Computed values

ordered In0.25Ga0.75As0.5Sb0.5 in Pm
functional: PET-OMAD-S (machine-learned potential)
volume: 26.9 Å³ per atom

vacancy-ordered double perovskite cesium hexachlorostannate
functional: DFT (PBEsol)
volume: 30.8 Å³ per atom
measured: volume 30.77 Å³/atom (diffraction)

SnTiO4 in Cmmm, 1 + 1 superlattice
functional: RPBE
volume: 11.9 Å³ per atom

tungsten trioxide (WO3) in R-3c
functional: DFT (PBEsol)
volume: 13.4 Å³ per atom
measured: WO3 (P21/c): volume 13.24 Å³/atom (diffraction)